| formula | space group | case | measured | functional | remark | result |
|---|---|---|---|---|---|---|
| tetragonal Pd$_2$Fe$_3$ | I4/mmm | - | - | TPSS | - | magnetization M 1.75 μB/atom |
| cubic ZnNi$_2$C | Fm$\bar{3}$m | - | - | DFT (PBEsol) | - | D$_{calc}$ 8.279 g/cm³; average nearest-neighbor distance ⟨d$_{NN}$⟩ 2.332 angstrom; lattice constant a 5.386 angstrom; average nearest-neighbor distance at the 8-coordinate C site 2.332 angstrom |
| rhombohedral Zn$_3$Mg$_2$S$_4$Se | R3m | at the lattice parameters of Cd$_2$Zn$_3$S$_4$Se | - | DFT (PBE) | - | computed direct band gap 1.450 eV |
| orthorhombic Ir$_3$Co | Pmmm | at the lattice parameters of CoCu$_3$ | - | DFT (r2SCAN) | - | N(E) within ~0.2 eV of E$_F$ 0.965 states/eV per atom |
| trigonal GaBNP | P3m1 | - | - | DFT (PBEsol) | - | E$_f$ -0.49 eV atom⁻¹ |
| ScInBi2O6 | R3 | - | - | BLYP | doubtful: it includes the strain energy of another functional's geometry | E$_f$ -1.88 eV atom⁻¹ |
| ZrO2 | P42/nmc | -1.2% uniaxial strain along [001] | unstrained ZrO2 (P42/nmc): volume 11.13 Å³/atom (diffraction) | RPBE | - | V/N 11.8 Å³/atom |
| orthorhombic FePdRb$_3$O$_4$ | Cmcm | - | - | PBE+U | - | magnetization M 0.00 μB/atom |
| monoclinic SnSi$_2$Ge$_3$ | Cc | - | - | DFT (PBEsol) | - | V/N 23.4 Å³/atom |
| rhombohedral NiCo$_3$Si$_8$ | R$\bar{3}$m | uniaxial [1$\bar{1}$00] strain of -3% | - | DFT-LDA | - | N(E) within ~0.4 eV of E$_F$ 0.256 states/eV per atom; energy relative to the unstrained structure 7.870 meV/atom; uniaxial stress σ (positive in tension) -6.931 GPa |
| cubic Mn$_4$P | Pm$\bar{3}$m | - | - | PET-OMat-S (machine-learned potential) | not the ground state | V/N 17.0 Å³/atom |
| orthorhombic In$_4$Au | Ccce | - | - | MACE-MPA-0 (machine-learned potential) | - | V/N 25.7 Å³/atom |
| Co2PdNi | P-6m2 | - | - | DFT (PBE) | - | E$_f$ 0.09 eV atom⁻¹ |
| tetragonal Al$_2$YLuO$_6$ | P4/mmm | - | - | DFT-LDA | - | computed direct band gap 3.544 eV |
| cubic Na$_2$O (sodium monoxide) | Pn$\bar{3}$m | - | Na2O (Fm-3m): volume 14.25 Å³/atom (diffraction) | DFT (r2SCAN) | - | V/N 20.7 Å³/atom |
| 2H-gallium monosulfide | - | under biaxial strain of +3% in the (0001) plane, other dimensions fixed | unstrained GaS (P63/mmc): smallest direct gap 2.8 eV (298 K, approximate one-photon absorption edge) | GW (G₀W₀@PBE) | - | computed direct band gap 2.084 eV |
| trigonal Sn$_3$Si$_2$C$_3$ | P3m1 | - | - | DFT (PBE) | - | D$_{calc}$ 5.301 g/cm³; average nearest-neighbor distance ⟨d$_{NN}$⟩ 2.077 angstrom; lattice constant a 3.320 angstrom; c lattice constant 14.71 angstrom; average distance from the Sn site to the atoms in its nearest-neighbour shell 2.603 angstrom |
| orthorhombic AgRe$_2$ | Cmmm | - | - | PET-MAD-S 1.6 (machine-learned potential) | doubtful: it relaxed to a cell whose proportions differ from the given one's by over 8% | G$_H$ 49.30 GPa; E$_{VRH}$ 139.1 GPa; isotropic Poisson ratio (VRH) 0.411; longitudinal wave velocity of the polycrystalline aggregate 4.352 km s⁻¹; transverse acoustic velocity v$_T$ in polycrystalline form 1.693 km s⁻¹; Debye temperature from elastic constants 229.4 K |
| tetragonal TaHf$_2$YO$_8$ | I$\bar{4}$ | - | - | MACE-MPA-0 (machine-learned potential) | - | V/N 11.9 Å³/atom |
| cubic HfGe | Fm$\bar{3}$m | - | - | TPSS | without LO-TO splitting | highest Γ-point phonon frequency 230 1/cm |
| orthorhombic AgAuCsCl$_3$ | Ama2 | +1.2% isotropic strain within the (001) plane | - | DFT (PBE) | - | energy relative to the unstrained structure 0.337 meV/atom; half-trace of the in-plane stress tensor (compression negative) 0.126 GPa |
| monoclinic Ge$_2$Si$_3$ | C2/m | - | - | PET-MAD-S 1.6 (machine-learned potential) | - | V/N 21.1 Å³/atom |
| HfZr3Se8 | P1 | - | - | DFT (r2SCAN) | - | conduction-band effective mass 0.69 mₑ |
| KLaSn2O6 | P4/mmm | - | - | DFT (PBE) | - | conduction-band effective mass 0.19 mₑ |
| monoclinic HfZrO$_4$ | P2$_1$/c | - | - | PBE0@PBE | - | computed E$_{gap}$ 6.44 eV |
| monoclinic Si (elemental silicon) | C2/m | -0.8% isotropic strain within the (001) plane | unstrained Si (Fd-3m): volume 20.02 Å³/atom (diffraction) | modified Tersoff (force field) | - | V/N 20.7 Å³/atom |
| tetragonal HfZrPb$_2$O$_6$ | P4mm | at the lattice parameters of Pb$_2$ZrTiO$_6$ | - | DFT (PBE) | - | m$_h$* (harmonic average over directions) 0.531 mₑ |
| SiGeN2F2 | Cmmm | at 3 GPa | - | PBE+D3(BJ) | - | lattice constant a 5.820 angstrom; b-axis length 7.195 angstrom; c lattice constant 2.836 angstrom; D$_{calc}$ 4.662 g/cm³; average nearest-neighbor distance ⟨d$_{NN}$⟩ 1.870 angstrom; distance from nitrogen to the furthest atom in its first coordination sphere 1.812 angstrom |
| orthorhombic CoFeP | Amm2 | - | - | MACE-MPA-0 (machine-learned potential) | - | G$_H$ 89.79 GPa; E$_{VRH}$ 234.0 GPa |
| cubic TiO$_2$ (titanium(IV) oxide) | Fm$\bar{3}$m | at the lattice parameters of ZrO$_2$ | unstrained TiO2 (rutile, P42/mnm): highest zone-centre phonon 826 cm⁻¹ (B2g, highest Raman-active mode) | PET-MAD-S 1.6 (machine-learned potential) | without LO-TO splitting | highest Γ-point phonon frequency 452 1/cm |
| cubic FePd | Pm$\bar{3}$m | - | FePd (CuAuI type, P4/mmm): ordered moment 2.85 μB (for Fe) | DFT (PBEsol) | not the ground state | N(E) within ~0.2 eV of E$_F$ 1.468 states/eV per atom; ⟨v$_F$⟩ 2.780 10⁵ m/s; spin polarisation in the vicinity of the Fermi level -83.26 %; maximum local spin moment 3.105 μ_B |
| trigonal GaInN$_2$ | P3m1 | - | In0.5Ga0.5N (alloy, wurtzite, P63mc): band gap 1.75 eV (film, 295 K, optical absorption) | HSE06@PBE | - | computed direct band gap 1.061 eV |